Simulation summary

CsBOS in Pnma, No. 62 was studied in r2SCAN+rVV10, where its formation energy equals -1.78 eV atom⁻¹.

Within r²SCAN, SrPt2Cu2Si4 in P42mc, No. 105 (no spin) is found to have a formation energy of -0.40 eV atom⁻¹.

CoMnS2 in P3m1, No. 156 was studied in r2SCAN+rVV10, where its formation energy equals -0.76 eV atom⁻¹.

Ti2O3 in C2/m, No. 12 was studied in r²SCAN, where its formation energy equals -3.11 eV atom⁻¹. Measurements on Ti2O3 (R-3c) find a formation enthalpy of -3.151 eV/atom (298 K).

Within r2SCAN+rVV10, Ni3Cr2S6 in P-31m is found to have a formation energy of -0.69 eV atom⁻¹.

CuAuS in Cmme, No. 67 was studied in HSE06+D3, where its formation energy equals -0.06 eV atom⁻¹.

Within r²SCAN, Na3Sn2NbN4 in P-3m1 is found to have a formation energy of -0.46 eV atom⁻¹.

AgLuTe2 in P3m1 was studied in r²SCAN, where its formation energy equals -0.98 eV atom⁻¹.

ZrWIr4 in P4/mmm, No. 123 was studied in r²SCAN, where its formation energy equals -0.63 eV atom⁻¹.

Within r²SCAN, Li6Cu2ZnO6 in C2/m, No. 12 is found to have a formation energy of -1.63 eV atom⁻¹.

AgInS2 in R-3m, No. 166 was studied in r²SCAN, where its formation energy equals -0.53 eV atom⁻¹.

K3Mn2P2F in I4/mmm was studied in r²SCAN, where its formation energy equals -1.22 eV atom⁻¹.

Within GGA-PBE, Eu2SiS4 in Fddd, No. 70 is found to have a formation energy of -1.51 eV atom⁻¹.

Within r2SCAN+rVV10, wülfingite (Zn(OH)2) is found to have a formation energy of -1.30 eV atom⁻¹. Measurements on it find a formation enthalpy of -642 kJ/mol (298 K).

MgRuGe in P4/nmm, No. 129 was studied in GGA-PBE, where its formation energy equals -0.34 eV atom⁻¹.

CsRbSe in R-3, No. 148 was studied in GGA-PBE, where its formation energy equals -0.99 eV atom⁻¹.

Within r2SCAN+U, LiNiFe3O6 in C2 is found to have a formation energy of -1.62 eV atom⁻¹.

Within r²SCAN, SrB4O7 in Cm, No. 8 is found to have a formation energy of -2.69 eV atom⁻¹. In experiments on SrB4O7 (orthorhombic, Pmn21), the formation enthalpy is -3332.6 kJ/mol (298 K).

Rb2CrBr2Cl2 in Cmce, No. 64 was studied in r2SCAN+rVV10, where its formation energy equals -1.81 eV atom⁻¹.

SrCaAg in Pnma was studied in r²SCAN, where its formation energy equals -0.21 eV atom⁻¹.

CrSbO4 in P-421m, No. 113 was studied in r2SCAN+U, where its formation energy equals -1.99 eV atom⁻¹.

Sr3P4 in Fdd2 was studied in r²SCAN, where its formation energy equals -1.15 eV atom⁻¹.

Within r²SCAN, CsTiBr3 in Cmcm, No. 63 is found to have a formation energy of -1.71 eV atom⁻¹.

Pd2SbTe in Fm-3m, No. 225 was studied in r²SCAN, where its formation energy equals -0.14 eV atom⁻¹.

Within r²SCAN, CsBF4 in Pnma is found to have a formation energy of -3.25 eV atom⁻¹. When it is measured, the formation enthalpy is -1888 kJ/mol (298.15 K, National Bureau of Standards critical evaluation of thermochemical measurements).

rock-salt SnAs in Fm-3m was studied in r2SCAN+rVV10, where its formation energy equals -0.09 eV atom⁻¹.

B19 MoRh was studied in r²SCAN, where its formation energy equals -0.19 eV atom⁻¹.

La3Co2Sb3O14 in R-3m was studied in r2SCAN+U, where its formation energy equals -2.43 eV atom⁻¹.

Within r²SCAN, Ba4Ti2O7 in C2/m, No. 12 is found to have a formation energy of -3.06 eV atom⁻¹.

Ba3AsI3 in P21/m, No. 11 was studied in r2SCAN+rVV10, where its formation energy equals -1.87 eV atom⁻¹.

Zr3BiN in Cmcm, No. 63 was studied in r²SCAN, where its formation energy equals -1.01 eV atom⁻¹.

Within r²SCAN, PbBi2CuO5 in P-1, No. 2 is found to have a formation energy of -1.13 eV atom⁻¹.